DFT results

Formula & Space group & System & Theory & Remark & Calculated band gap [eV] & expt. \\
\hline
K$_2$BaGeO$_4$ & I$\bar{4}$, no. 82 & - & HSE06@PBE & - & 4.50 & - \\
CsRbHfF$_6$ & P3m1, no. 156 & +3% axial strain in the [11$\bar{2}$0] direction & HSE06@PBE & - & 9.14 & - \\
MoSTe & - & atomically thin sheet & DFT (r2SCAN) & - & 0.27 & - \\
GaAlBN3 & P3m1 & at 3 GPa & DFT (r2SCAN) & - & 3.39 & - \\
hafnium silicate & Ima2, no. 46 & - & DFT-PBE & - & 4.44 & HfSiO4 (amorphous): band gap 6.0 eV \\
luzonite AlGa$_3$As$_4$ & P$\bar{4}$3m, no. 215 & - & DFT-PBE & - & 0.74 & Ga0.75Al0.25As (alloy, F-43m): band gap 1.81 eV (film, 300 K, direct, reflectivity) \\
tantalum disulfide & R$\bar{3}$m, no. 166 & - & DFT (LDA) & - & 0.00 & - \\
cubic strontium titanate & Pm$\bar{3}$m, no. 221 & - & DFT-PBE & - & 1.76 & band gap 3.25 eV (cubic perovskite) \\
Ga$_2$AlBN$_4$ & P3m1, no. 156 & under 8 GPa & DFT (r2SCAN) & - & 3.73 & - \\
2H-WSSe & P6$_3$mc, no. 186 & - & HSE06@PBE & - & 1.22 & WSSe (P3m1): optical gap 1.84 eV (film, 1 layer, photoluminescence band centre) \\
HfTiS2Se2 & - & sheet, +1.6% biaxial strain in its plane & HSE03 & - & 0.90 & - \\
tetragonal perovskite lead titanate & - & -1.6% axial strain in the [001] direction & hybrid DFT (HSE06) & - & 3.17 & - \\
MoNi$_2$Sn & Fm$\bar{3}$m, no. 225 & (001)-plane biaxial strain: +1.5% & DFT-PBE & - & 0.00 & - \\
Hg$_4$S$_3$Se & P3m1, no. 156 & at the lattice parameters of Cd$_4$S$_3$Se & B3LYP & doubtful: the run may have ended in a false, metastable or unconverged electronic or spin state & 0.00 & - \\
bismuth triiodide & - & atomically thin sheet & HSE06+D3(BJ) & - & 3.28 & - \\
InGa3Se3S & P3m1 & +2.4% biaxial strain in the (0001) plane, other dimensions held & HSE06@PBE & - & 1.04 & - \\